Simulation summary

Task: estimate the optB86b-vdW result for BiBO₃ (space group R3̄c).
Answer: ΔHf -1.98 eV/atom

Task: estimate the DFT (r2SCAN) result for GaCo₂Ge₂ (space group P3m1).
Answer: ΔHf -0.08 eV/atom

Q: What does r2SCAN+rVV10 give for BiAgTe₂ (space group R3̄m)?
A: The ΔHf is -0.18 eV/atom.

Q: What does r2SCAN+U give for MnNaFr₂O₄ (space group P2₁/m)?
A: The ΔHf is -1.77 eV/atom.

Q: What does r2SCAN+rVV10 give for Yb2O3 (space group R-3c)?
A: The ΔHf is -3.48 eV/atom.
In experiments on Yb2O3 (Ia-3), the formation enthalpy is -436 kcal/mol.

Task: estimate the DFT (r2SCAN) result for Ag2CuF4 (space group C2/m).
Answer: ΔHf -1.43 eV/atom

Task: estimate the DFT (r2SCAN) result for Co₃ZrB₂ (space group P6/mmm).
Answer: ΔHf -0.47 eV/atom

Q: What does DFT (r2SCAN) give for Sr2MnTcO6 (space group I4/m)?
A: The ΔHf is -2.51 eV/atom.

Q: What does DFT (r2SCAN) give for Ge (space group P3̄m1)?
A: The ΔHf is 0.09 eV/atom.

Q: What does r2SCAN+U give for MnCa₃SrO₅ (space group Cm)?
A: The ΔHf is -2.94 eV/atom.

Q: What does r2SCAN+U give for RhFeBaNaO₆ (space group R3)?
A: The ΔHf is -1.63 eV/atom.

Q: What does DFT (r2SCAN) give for InCdAsS (space group P3m1)?
A: The ΔHf is -0.58 eV/atom.

Task: estimate the r2SCAN+U result for Ni₃K₂F₉ (space group P3̄m1).
Answer: ΔHf -2.43 eV/atom

Q: What does r2SCAN+U+rVV10 give for Fe2TeCl2 (space group I-4m2)?
A: The ΔHf is -0.64 eV/atom.

Q: What does DFT (r2SCAN) give for RhScB₂ (space group Pnma)?
A: The ΔHf is -0.84 eV/atom.

Task: estimate the DFT (r2SCAN) result for Cr₂YSi₂C (space group P4/mmm).
Answer: ΔHf -0.45 eV/atom

Q: What does DFT (r2SCAN) give for Zr2Ir3PtCu2 (space group Cmmm)?
A: The ΔHf is -0.69 eV/atom.

Q: What does r2SCAN+rVV10 give for Bi₅TiDy₃ (space group Pnma)?
A: The ΔHf is -0.53 eV/atom.

Task: estimate the DFT-PBE result for Mg2CdP2 (space group P3m1).
Answer: ΔHf -0.45 eV/atom

Q: What does r2SCAN+rVV10 give for KGaSn2S6 (space group P1)?
A: The ΔHf is -0.77 eV/atom.

Q: What does DFT-PBE give for TaNa₃S₄ (space group P4̄2₁c)?
A: The ΔHf is -1.14 eV/atom.

Task: estimate the DFT (r2SCAN) result for Ti2AlC MAX phase (space group P63/mmc).
Answer: ΔHf -0.79 eV/atom

Task: estimate the DFT-PBE result for Ac₂GeCl₂ (space group P3̄m1).
Answer: ΔHf -1.70 eV/atom

Task: estimate the DFT (r2SCAN) result for BaRuSi (space group P4/nmm).
Answer: ΔHf -0.63 eV/atom

Q: What does optB86b-vdW give for YNaBr₄ (space group I4₁/a)?
A: The ΔHf is -1.74 eV/atom.

Q: What does r2SCAN+rVV10 give for BiBaF₆ (space group C222)?
A: The ΔHf is -3.05 eV/atom.

Task: estimate the DFT (r2SCAN) result for L12 GaPt₃ (space group Pm3̄m).
Answer: ΔHf -0.46 eV/atom
As measured, GaPt3 (Pm-3m) has a formation enthalpy of -165 kJ/mol (powder, direct synthesis calorimetry at 1373 K).

Task: estimate the r2SCAN+U+rVV10 result for V5O4H(OH) (space group Cm).
Answer: ΔHf -1.74 eV/atom

Q: What does DFT-PBE give for V2BO4 (space group Imm2) (no spin)?
A: The ΔHf is -2.17 eV/atom.

Q: What does DFT-PBE give for thiospinel Ni₂CuS₄?
A: The ΔHf is -0.32 eV/atom.

Task: estimate the r2SCAN+rVV10 result for SnHgEu (space group P6₃mc).
Answer: ΔHf -0.69 eV/atom

Q: What does DFT-PBE give for CoCrB₂ (space group Pnma)?
A: The ΔHf is -0.30 eV/atom.